With PET-OMAD-S (machine-learned potential), we obtain for Hg2ZnCd3SSe5 (P3m1) a bulk modulus B0 of 53 GPa.
With r²SCAN+D3(BJ), we obtain for Bi2Sb2S3Se3 (R3m) (remark: doubtful: it includes the strain energy of another functional's geometry) a ΔEf of -0.3 eV per atom.
With GW (G₀W₀@PBE), we obtain for CdSn2GeO4 (Cm) a theoretical band gap of 1.6 eV.
Calculations on NbVW2 (Cm) with SevenNet-l3i5 (machine-learned potential) yield a ΔEf of -0.1 eV per atom.
Calculations on tetragonal CsAuCl3 perovskite (I4/mmm) (+0.8% uniaxial strain along [001]) with MACE-MPA-0+D3(BJ) (machine-learned potential) yield a cell volume per atom of 31 Å^3/atom. As measured, unstrained CsAuCl3 (I4/mmm) has a volume of 30.49 Å³/atom (diffraction).
Calculations on vanadium niobium nitride (VNb3N4) (R-3m) (at a pressure of 5 GPa) with PBEsol yield a DOS near EF (about ±0.2 eV) of 0.570 states/eV per atom.
With LDA, we obtain for iron tin germanide (Fe4SnGe7) (Amm2) (+1% (100) biaxial strain) a DOS near EF (about ±0.4 eV) of 0.543 states/eV per atom, a spin polarisation near the Fermi level of -24.97 % and a maximum site-projected spin moment of 1.519 μ_B.
Calculations on tantalum niobium nitride (TaNbN2) (C2) (-1.2% uniaxial strain parallel to [100]) with PBE yield a lattice parameter a of 4.067 Å, a unit-cell edge length b of 10.32 Å, a lattice parameter c of 6.519 Å, a ρ_calc of 11.57 g/cm3, a mean NN distance of 2.201 Å and a shortest bond length from N to its first coordination sphere of 2.199 Å.
With PBEsol, we obtain for TaWC (P3m1) a ρ_calc of 16.15 g/cm3, a mean NN distance of 2.134 Å, a lattice parameter a of 3.072 Å, a lattice parameter c of 4.739 Å and an avg. NN distance at the W site (3 neighbors) of 2.119 Å.
With PBE, we obtain for Si3P4 (P63) (remark: doubtful: the gap is so narrow that the bands may be inverted) an electron effective mass m* of 0.51 mₑ.
With LDA, we obtain for Zr4As5P3 (Pm) (shear strain of +2.25% between the [010] and [100] directions) a mean NN distance of 2.622 Å, a shortest bond length from As to its first coordination sphere of 2.447 Å and a longest As bond length in the first coordination shell of 2.968 Å.
Calculations on a two-dimensional (2D) nanosheet of indium gallium sulfide (In3GaS4) with LDA yield a theoretical band gap of 1.9 eV.